Computed values

| Formula | Method | Theoretical density [g/cm^3] | Mean nearest-neighbour distance [angstrom] | a-axis lattice constant [angstrom] | c-axis length [angstrom] | Mean bond length between the Sn site and its 6 nearest neighbours [angstrom] | expt. |
|---|---|---|---|---|---|---|---|
| 312 MAX phase Ti3C2Sn | DFT-r2SCAN | 5.973 | 2.258 | 3.137 | 18.68 | 2.961 | density = 5.95 g/cm³ (theoretical density from lattice parameters), a = 3.134, c = 18.641 Å (polycrystal) |